According to GGA-PBE, trigonal SnSi2 (P3m1, trigonal) (-1.2% biaxial strain in the (0001) plane) has a mean atomic volume of 25 Å3/atom. According to MACE-MPA-0 (machine-learned potential), monoclinic RuCo6Ni (Pm, monoclinic) (-0.75% uniaxial strain along [001]) has a mean atomic volume of 11 Å3/atom. At the GGA-PBE level, monoclinic Ca2FeSbO6 (P21/m, monoclinic) (+3% biaxial strain in the (100) plane) (remark: not the ground state) shows a mean atomic volume of 13 Å3/atom. According to GGA-PBE, orthorhombic MgNiF4 (Cmmm, orthorhombic) has a mean atomic volume of 11 Å3/atom. In the lab, In (I4/mmm) shows a volume of 25.49 Å³/atom (diffraction). At the LDA level, cubic In (Fm-3m, cubic) shows a mean atomic volume of 24 Å3/atom. At the PET-OMAD-S (machine-learned potential) level, trigonal PbSi3 (P-3m1, trigonal) shows a mean atomic volume of 24 Å3/atom. As measured, TaO2 (I41/a) has a volume of 11.31 Å³/atom (diffraction). At the SevenNet-0 (machine-learned potential) level, cubic TaO2 (Pa-3, cubic) shows a mean atomic volume of 11 Å3/atom. At the PET-OMat-S (machine-learned potential) level, orthorhombic HfNiSi2 (Pmn21, orthorhombic) (+0.75% biaxial strain in the (001) plane) shows a mean atomic volume of 14 Å3/atom. At the rigid-ion Morse (force field) level, Ba3ZrTi2O9 (Pmm2) (remark: doubtful) shows a mean atomic volume of 14 Å3/atom. At the r²SCAN level, TlSe-type InGaSe2 (I4/mcm, tetragonal) shows a mean atomic volume of 26 Å3/atom. At the PET-OMAD-S (machine-learned potential) level, monoclinic In4BP5 (Cm, monoclinic) shows a mean atomic volume of 22 Å3/atom. According to MACE-MPA-0+D3(BJ) (machine-learned potential), rhombohedral CdHfO3 (R32, rhombohedral) has a mean atomic volume of 13 Å3/atom. According to PET-OMat-S (machine-learned potential), NaEuZn2 (P4/mmm) (at 1.5 GPa) has a mean atomic volume of 24 Å3/atom. According to GGA-PBE, FeCo2Te4 (C2/m) (at 2.5 GPa) has a mean atomic volume of 19 Å3/atom. According to PET-MAD-S 1.6 (machine-learned potential), trigonal In2GaNSb2 (P3m1, trigonal) has a mean atomic volume of 26 Å3/atom. According to GFN1-xTB (tight binding), Ga2AlAs3 (P3m1) has a mean atomic volume of 23 Å3/atom.